Calculations on a neutral vacant S site (Va$_{\mathrm{S}}$) in orthorhombic IrTm$_7$S$_5$ (space group Cmc2$_1$) (in the sulfur-rich limit) with r2SCAN meta-GGA yield a formation energy of 4.59 eV.
With r2SCAN meta-GGA, we obtain for tetragonal BeO (space group P4$_2$/mnm) an average volume per atom of 7.1 A^3/atom. Experimentally, BeO (P42/mnm) has a volume of 6.97 Å³/atom (diffraction).
Calculations on the dilute limit of Pt doping in orthorhombic Ir$_2$Fe (space group Immm) with r2SCAN meta-GGA yield an E$_{sol}$(Pt) of -0.30 eV, a dissolution energy of platinum at saturation of 0.01 eV and a change in supercell volume due to one Pt atom of 3.6 Å3.
Calculations on Mg at an interstitial site (Mg$_{\mathrm{i}}$) in tetragonal CdHgTe$_2$ (space group P$\bar{4}$m2) with the study of a defect (r2SCAN+rVV10, against HSE06's band edges) yield a defect formation energy for a midgap Fermi level, minimized over the allowed atomic chemical potentials of 0.66 eV and an interstitial formation energy at mid-gap (elemental reference) of -1.08 eV.
With HSE06+D3, we obtain for tetragonal ZnCuAgSiTe$_4$ (space group I$\bar{4}$) an average volume per atom of 26.9 A^3/atom.
Calculations on the (10$\bar{1}$2) surface of hexagonal Al$_9$FeMg$_3$Si$_5$ (space group P$\bar{6}$2m) (spin-paired calculation) with r2SCAN meta-GGA yield a surface formation energy of 1.01 J m-2.
Calculations on a neutral vacant Ag site (Va$_{\mathrm{Ag}}$) in rhombohedral HfAg$_6$F$_{12}$ (space group R$\bar{3}$) with r2SCAN+rVV10 yield a change in total cell magnetization due to one vacancy of 1 μ_B.
Calculations on AgNi(CN)4 (space group Cmcm) with HSE06 hybrid DFT yield a theoretical band gap of 2.39 eV.
With r2SCAN+rVV10, we obtain for the (110) surface of cubic Al$_{16}$Ru$_7$Zr$_6$ (space group Fm$\bar{3}$m) a surface formation energy of 2.16 J m-2.
With r2SCAN+rVV10, we obtain for PrIr3B2 (space group P6/mmm) an area fraction of {0001} facets in the Wulff shape of 0.1 %.
With r2SCAN+rVV10, we obtain for Ca4ZnO5 (space group R-3m) an average volume per atom of 12.7 A^3/atom.
With r2SCAN, against HSE06's band edges, we obtain for Mg replacing Al (Mg$_{\mathrm{Al}}$) in monoclinic Al$_7$GaN$_8$ (space group Cm) an acceptor level above the VBM of 1.03 eV, a deepest defect transition level, from the nearer of the VBM and CBM of 1.03 eV, a defect emission peak energy of 3.60 eV and a classical energy barrier to non-radiative capture at the defect of 5.36 eV.
With r2SCAN meta-GGA, we obtain for cubic BeIr$_2$Si (space group Fm$\bar{3}$m) a rigidity modulus of 120 GPa and a modulus of elasticity of 317 GPa.
Calculations on cubic SnRu (space group Pm$\bar{3}$m) with r2SCAN meta-GGA yield a formation energy of -0.06 eV per atom.
Calculations on tetragonal Ag$_2$BaGeS$_4$ (space group I$\bar{4}$2m) with an optimally tuned hybrid (PBE-based, with a spin-orbit correction) yield a theoretical direct–fundamental bandgap difference (optimally tuned hybrid functional) of 0.44 eV.
With HSE06 hybrid DFT, we obtain for triclinic VTa$_8$La$_7$O$_8$N$_{16}$ (space group P1) a theoretical band gap of 2.07 eV.
Calculations on Ga at an interstitial site (Ga$_{\mathrm{i}}$) in monoclinic V$_2$MnSrNa$_2$O$_8$ (space group P2$_1$/c) with r2SCAN+U yield a ΔV$_{rel}$(Ga_i) of 14.1 Å3 and a change in total cell magnetisation on addition of one gallium atom of 1 μ_B.
With HSE06 hybrid DFT, we obtain for Ag16Mg7Ga8SnF56 (space group C2/m) a theoretical band gap of 2.69 eV.
Calculations on orthorhombic CdBiS$_2$Cl (space group Pnma) with r2SCAN meta-GGA yield an average volume per atom of 24.2 A^3/atom. Experimentally, CdBiS2Cl (Pnma) has a volume of 23.76 Å³/atom (293 K, diffraction).
Calculations on orthorhombic Ti$_4$Bi$_4$SrO$_{15}$ with r2SCAN meta-GGA yield a net magnetic moment μ of 0.00 μB/atom.
With r2SCAN meta-GGA, we obtain for the (010) surface of orthorhombic NiZr$_3$O (space group Cmcm) (remark: on the Zr side of (010), next to Zr) an activation barrier E$_a$ for H$_2$(ads) dissociation calculated with the r2SCAN functional of 0.02 eV, a dissociative chemisorption energy of H$_2$ with fragments on neighbouring sites at the r²SCAN level of -2.39 eV and a transition-state (TS) energy for H$_2$ splitting at the r2SCAN level of -0.25 eV.
Calculations on the (130) surface of orthorhombic ZnPtMg (space group Cmcm) with r2SCAN meta-GGA yield a surface formation energy of 1.03 J m-2.
Calculations on trigonal Ta$_3$C$_2$ (space group P$\bar{3}$m1) with r2SCAN meta-GGA yield a density of 14.76 g/cc, an E$_{compound}$ − E$_{competing}$ phases of 24 meV atom⁻¹, an energy of cohesion of 8.46 eV per atom and an electronic density of states at the Fermi level N(E$_F$) of 0.27 per eV per atom.
With GGA-PBEsol, we obtain for the (11$\bar{2}$1) surface of hexagonal NiMgHo (space group P$\bar{6}$2m) (spin-paired calculation) a surface formation energy of 1.19 J m-2.
Calculations on tetragonal HgMgS$_2$ (space group I$\bar{4}$2d) with HSE06 hybrid DFT yield a net magnetic moment μ of 0.00 μB/atom.
Calculations on the (111) surface of CeRh2Au (space group P4/mmm) with r2SCAN meta-GGA yield a work function φ of 3.65 eV.
With r2SCAN meta-GGA, we obtain for the (10-11) surface of Th2NiP2 (space group P63/mmc) (no spin) a surface formation energy of 1.53 J m-2.
Calculations on the (01$\bar{1}$2) surface of hematite (Fe$_2$O$_3$) with the study of adsorption in HSE06 (starting from r2SCAN's structures) yield an E$_{ads}$(H) from HSE06 of -0.73 eV.
With r2SCAN meta-GGA, we obtain for orthorhombic Nb$_{15}$IrN$_{16}$ (space group Fmm2) a net magnetic moment μ of 0.00 μB/atom.
Calculations on breyite (CaSiO3) (space group P-1) with the study of doping limits (r2SCAN, against HSE06's band edges) yield an n-type doping limit below the conduction band minimum of 1.00 eV and an E$_F$ − E$_V$ at the p-type doping limit of 0.89 eV.
With r2SCAN meta-GGA, we obtain for trigonal AlTiHf (space group P$\bar{3}$m1) a net magnetic moment μ of 0.26 μB/atom.
With r2SCAN meta-GGA, we obtain for orthorhombic Ga$_2$Na$_2$GeS$_6$ (space group Fdd2) a bulk modulus B of 29 GPa.